{"formula": "Sb4Ga3AlN8", "sg": "P3m1", "xc": "DFT-LDA", "computed band gap E_g [eV]": 0.0}
{"formula": "MgZn2O3", "sg": "Cmc21", "case": "+1.5% shear strain between [010] and [100]", "xc": "DFT-LDA", "computed band gap E_g [eV]": 1.7, "experiment": "MgZn2O3 (alloy, P63mc): band gap 3.99 eV (film, optical transmission)"}
{"formula": "Ta2W3", "sg": "Fmmm", "case": "-1% strain applied along the [100] axis", "xc": "RPBE", "computed band gap E_g [eV]": 0.0}
{"formula": "SnGe7SSe7", "sg": "Pm", "case": "+1.5% uniaxial strain along [001]", "xc": "HSE06@PBE", "computed band gap E_g [eV]": 1.1}
{"formula": "In2Ga2SSe3", "sg": "P3m1", "xc": "rev-vdW-DF2", "computed band gap E_g [eV]": 0.5}
{"formula": "TaAlW5Mo", "sg": "R3m", "xc": "LAK", "computed band gap E_g [eV]": 0.0}
{"formula": "Ga3B2As5", "sg": "R3m", "xc": "DFT (PBE)", "remark": "doubtful: so small a gap may close between the k-points", "computed band gap E_g [eV]": 0.0}
{"formula": "MnCoNi2", "sg": "Pmmm", "case": "-0.8% uniaxial strain along [100]", "xc": "DFT (PBEsol)", "computed band gap E_g [eV]": 0.0}
{"formula": "Hf2ZrTiO8", "sg": "I-4", "case": "(100)-plane biaxial strain: -2.4%", "xc": "hybrid DFT (HSE06)", "computed band gap E_g [eV]": 5.1}
{"formula": "KLaSn2O6", "sg": "P4/mmm", "xc": "HSE06@PBE", "computed band gap E_g [eV]": 3.2}
{"formula": "Na2VNbO6", "sg": "Fm-3m", "xc": "vdW-DF", "computed band gap E_g [eV]": 0.6}
{"formula": "ordered Sc0.75Ga0.25N", "sg": "P4/mmm", "case": "[100], [001] shear strain component = +2.4%", "xc": "PBE0", "computed band gap E_g [eV]": 1.9}
{"formula": "zinc-blende ZnS", "sg": "F-43m", "case": "-1% biaxial strain in the (001) plane", "xc": "HSE06@PBE", "computed band gap E_g [eV]": 3.4, "experiment": "unstrained ZnS (cubic, F-43m): band gap 3.8 eV (single crystal)"}
{"formula": "TiIr3O8", "sg": "C2/m", "case": "+1.2% uniaxial strain along [010]", "xc": "DFT (PBEsol)", "computed band gap E_g [eV]": 0.0}
{"formula": "ordered Ga0.5In0.5N", "sg": "C2/m", "xc": "hybrid DFT (HSE06)", "computed band gap E_g [eV]": 1.5, "experiment": "Ga0.5In0.5N (alloy, wurtzite, P63mc): band gap 1.75 eV (film, 295 K, optical absorption)"}
{"formula": "LaLuTa2O8", "sg": "C2", "case": "(001)-plane biaxial strain: -1%", "xc": "DFT (PBE)", "computed band gap E_g [eV]": 4.0}
{"formula": "CdZn5S6", "sg": "P3m1", "case": "+2% biaxial strain in the (0001) plane", "xc": "HSE06@PBE", "computed band gap E_g [eV]": 2.5}
{"formula": "ordered Sc0.8In0.2N", "sg": "Immm", "case": "-1.2% strain applied along the [001] axis", "xc": "DFT-LDA", "computed band gap E_g [eV]": 0.4}
{"formula": "Li2CdSiSe4", "sg": "I-4", "xc": "HSE06@PBE", "computed band gap E_g [eV]": 3.2}
{"formula": "Mg3GeO4", "sg": "Cm", "xc": "DFT (r2SCAN)", "computed band gap E_g [eV]": 2.5}
{"formula": "WTeMo2O12", "sg": "P4", "case": "-0.75% biaxial strain in the (100) plane", "xc": "DFT (PBEsol)", "computed band gap E_g [eV]": 0.7}
{"formula": "ordered GeSe0.375Te0.625", "sg": "Cm", "case": "(001)-plane biaxial strain: -1.5%", "xc": "DFT (PBEsol)", "computed band gap E_g [eV]": 0.2}
{"formula": "Ba2LaSbO6", "sg": "R-3", "case": "[1-100], [11-20] shear strain component = +1.5%", "xc": "DFT (PBEsol)", "computed band gap E_g [eV]": 4.0}
{"formula": "GeBi2Te4", "case": "sheet, -1% uniaxial strain in its plane, at right angles to a shortest lattice vector", "xc": "HSE06@PBE", "computed band gap E_g [eV]": 0.7}
{"formula": "AlTaS4", "sg": "Cmmm", "case": "-1% strain applied along the [100] axis", "xc": "revPBE", "computed band gap E_g [eV]": 0.0}
{"formula": "Ca2HfZrO6", "sg": "P4/mmm", "xc": "HSE06@PBE", "computed band gap E_g [eV]": 5.3}
{"formula": "cubic AlP", "xc": "hybrid DFT (HSE06)", "computed band gap E_g [eV]": 2.3, "experiment": "band gap 2.52 eV (zincblende, 300 K, indirect)"}
{"formula": "Rb2K2Se3S3", "sg": "Cm", "xc": "HSE06+D3(BJ)", "computed band gap E_g [eV]": 1.8}
{"formula": "kyawthuite (BiSbO4)", "sg": "C2/c", "case": "(001)-plane biaxial strain: -1%", "xc": "HSE06@PBE", "computed band gap E_g [eV]": 4.2}
{"formula": "LaLuGeI2", "case": "freestanding sheet, biaxial strain ε_∥ = +1.2%", "xc": "HSE06@PBE", "computed band gap E_g [eV]": 0.8}
{"formula": "BaCrSTe", "sg": "Pmm2", "xc": "WC", "computed band gap E_g [eV]": 0.0}
{"formula": "HfMoTi2O8", "sg": "P422", "xc": "hybrid DFT (HSE06)", "remark": "doubtful: the step to a band edge, which was taken from another method's bands, may not hold here", "computed band gap E_g [eV]": 1.7}